Simulation summary

Task: estimate the HSE06 result for BaGe₂Se₄Sr (space group P2/m, monoclinic).
Answer: calculated smallest direct gap 1.953 eV

Task: estimate the PBEsol result for LaPSeSr (space group R3m, rhombohedral).
Answer: elastic Debye temperature 291.6 K

Task: estimate the LDA result for As₃BiPd₄Sr₂ (space group P4̄m2, tetragonal).
Answer: density of states within about 0.2 eV of the Fermi level 0.549 states/eV per atom

Q: What does B1WC give for F₆NO₂P (space group C2/m, monoclinic)?
A: The calculated smallest direct gap is 5.432 eV.

Task: estimate the OFR2 result for Hf₃S₅Te (space group P3m1, trigonal) (strained +3% in shear between [112̄0] and [0001]).
Answer: density of states within about 0.2 eV of the Fermi level 0.201 states/eV per atom

Task: estimate the PBEsol result for CsKIn2F6 (space group R3) (+2.4% biaxial strain in the (10-10) plane, other dimensions held) (remark: doubtful).
Answer: mean electron effective mass 0.69 m_e

Task: estimate the rVV10 result for C₁₂H₁₄Ru (space group P2₁2₁2₁, orthorhombic).
Answer: volume 8.4 Å³/atom
Experimentally, C12H14Ru (P212121) has a volume of 8.68 Å³/atom (100 K, diffraction).

Task: estimate the EV93 result for CaMgSi2P4 (space group I-4).
Answer: hole mass (harmonic mean over directions) 0.543 m_e

Task: estimate the LDA (VWN) result for rhombohedral boron nitride (at 1.5 GPa).
Answer: calculated smallest direct gap 4.576 eV
In the lab, BN (hexagonal (layered), P63/mmc) shows a smallest direct gap of 6.42 eV (film, 300 K, photocurrent excitation spectroscopy).

Q: What does HSE06 give for BrClH₄Hg₂N₂ (space group Pmm2, orthorhombic) (+1.2% equibiaxial strain in (001))?
A: The volume is 16.6 Å³/atom.

Task: estimate the r2SCAN0 result for AsSbSiZn (space group I2₁2₁2₁, orthorhombic).
Answer: calculated band gap 1.86 eV

Q: What does r2SCAN give for Ir₅Pd (space group P4/mmm, tetragonal)?
A: The elastic constant C33 is 503.9 GPa, the elastic constant C44 is 204.2 GPa, the Poisson's ratio (Hill average) is 0.264, the longitudinal speed of sound in a polycrystal is 5.303 km/s, the transverse speed of sound in a polycrystal is 3.002 km/s and the elastic Debye temperature is 409.3 K.

Q: What does rev-vdW-DF2 give for CdS₃Sn₂ (space group Cmmm, orthorhombic)?
A: The formation energy is -0.56 eV/atom.

Task: estimate the SCAN result for GeNi₂Si (space group Fm3̄m, cubic) (at 12 GPa).
Answer: density of states within about 0.2 eV of the Fermi level 0.287 states/eV per atom and mean Fermi velocity 7.010 10⁵ m/s

Task: estimate the HSE06 result for MgZrCoIn (space group P4/nmm).
Answer: calculated band gap 0.00 eV

Q: What does SevenNet-0 (machine-learned potential) give for Ge5Si8C (space group R3m)?
A: The bulk modulus is 76 GPa.

Task: estimate the SevenNet-0 (machine-learned potential) result for HfO₄Zr (space group Pmmm, orthorhombic).
Answer: volume 13.0 Å³/atom

Task: estimate the DD-RSH-CAM result for At₆Cs₂Te (space group I4/mmm, tetragonal).
Answer: calculated smallest direct gap 2.098 eV

Task: estimate the MACE-MPA-0+D3(BJ) (machine-learned potential) result for Cu2In2S3Te (space group C2).
Answer: formation energy -0.43 eV/atom

Q: What does SG4 give for PPbPt₅ (space group P4/mmm, tetragonal) (+2.4% equibiaxial strain in (110))?
A: The volume is 16.6 Å³/atom.

Q: What does r2SCAN give for CrZn (space group Pm3̄m, cubic)?
A: The volume is 14.6 Å³/atom.

Q: What does HSE06 give for Pb₃SSeSnTe₂ (space group Pmm2, orthorhombic)?
A: The calculated band gap is 0.48 eV.

Task: estimate the MACE-MPA-0 (machine-learned potential) result for Mo₆Nb (space group R3̄m, rhombohedral).
Answer: lowest optical phonon at the zone centre (negative if imaginary) 162.6 cm⁻¹

Task: estimate the PBEsol result for FeNV₃ (space group Cmcm, orthorhombic).
Answer: formation energy -0.69 eV/atom

Task: estimate the r2SCAN result for Ga4AlBN4Sb2 (space group Cm).
Answer: volume 14.6 Å³/atom

Q: What does MACE-MPA-0 (machine-learned potential) give for CoH₆Rb₃ (space group Fm3̄m, cubic)?
A: The shear modulus (Hill average) is 12.64 GPa, the Young's modulus (Hill average) is 32.51 GPa, the elastic constant C11 is 43.39 GPa, the elastic constant C12 is 16.26 GPa, the elastic constant C44 is 12.06 GPa and the Poisson's ratio (Hill average) is 0.286.

Q: What does SOGGA give for Al₄Co₃ (space group I4/mmm, tetragonal)?
A: The volume is 12.3 Å³/atom.

Q: What does HSE06+BSE give for zircon-type yttrium vanadate?
A: The binding energy of the lowest direct exciton is 1.337 eV, the energy of the lowest bright exciton is 3.638 eV and the refractive index at 589 nm with excitons is 2.076.
In the lab, it shows a refractive index of 1.98 (zircon type, at 589 nm, synthetic).

Q: What does PBEsol give for Hf₃PdPtZr₃ (space group R3, rhombohedral)?
A: The volume is 19.4 Å³/atom.

Task: estimate the HSE06 result for AuGa4Sb (space group R-3m).
Answer: density of states within about 0.2 eV of the Fermi level 0.374 states/eV per atom

Q: What does r2SCAN+rVV10 give for Al₂GeSb₂SnTe₈ (space group Pm, monoclinic)?
A: The calculated smallest direct gap is 0.486 eV.

Q: What does HSE06 give for La₃MgO (space group Pm3̄m, cubic) (-2% strain applied along the [001] axis)?
A: The calculated band gap is 0.00 eV.